[MACE-MPA-0 (machine-learned potential)] silicon carbide (P3m1): average volume per atom = 11 A^3/atom; vs measured: SiC (R3m): volume = 10.33 Å³/atom (diffraction)
[DFT-r2SCAN] Be₂Hg₃SSe₄ (I4̄m2): average volume per atom = 23 A^3/atom
[DFT-r2SCAN] Ti₅In₂ (C2/m), uniaxially strained by -1% along [001]: average volume per atom = 18 A^3/atom
[r²SCAN+rVV10+SOC] BaSrSbI (R3m): average volume per atom = 42 A^3/atom
[MACE-MPA-0 (machine-learned potential)] CaAg6Pb2 (P4/mmm): average volume per atom = 23 A^3/atom
[PET-OMat-S (machine-learned potential)] cubic Hf3N4 (I-43d), -1.2% uniaxial strain along [111]: average volume per atom = 11 A^3/atom; vs measured: unstrained Hf3N4 (I-43d): volume = 10.75 Å³/atom (diffraction)
[DFT (LDA)] arsenic trioxide (R3m), uniaxially strained by -2% along [11̄00] (remark: doubtful: it relaxed to a cell whose proportions differ from the given one's by over 8%): average volume per atom = 16 A^3/atom; vs measured: unstrained As2O3 (P21/c): volume = 15.74 Å³/atom (diffraction)
[DFT-PBEsol] VNbTaO6 (P42nm), spins ferromagnetic: average volume per atom = 11 A^3/atom
[MACE-MPA-0 (machine-learned potential)] ErAgPb (P6̄2m): average volume per atom = 24 A^3/atom
[PBEsol+D4] CO2 (R-3m), at 1.5 GPa: average volume per atom = 13 A^3/atom; vs measured: CO2 (Pa-3) at ambient pressure: volume = 14.82 Å³/atom (150 K, diffraction)
[DFT-r2SCAN] VMnIrRh (Pmmm) (remark: doubtful): average volume per atom = 14 A^3/atom
[DFT-PBEsol] UPdAs₂ (P4/nmm): average volume per atom = 18 A^3/atom
[MACE-MPA-0 (machine-learned potential)] Ga₆C₃N₂ (R3̄m): average volume per atom = 12 A^3/atom
[DFT-HSE06] MgCd₂Zn₃S₆ (P3m1), (112̄0) in-plane biaxial strain of +1%: average volume per atom = 22 A^3/atom
[DFT-r2SCAN] MoPd8 (I4/mmm), -1.5% biaxial strain in the (001) plane: average volume per atom = 15 A^3/atom
[EAM (force field)] Fe3Co2Al3 (R3m), at 3 GPa: average volume per atom = 12 A^3/atom